K2SrVB5O12 (P21): theory against experiment

Volume: calculated: r2SCAN meta-GGA 13.06 Å³/atom | measured: 12.98 Å³/atom (296 K, diffraction)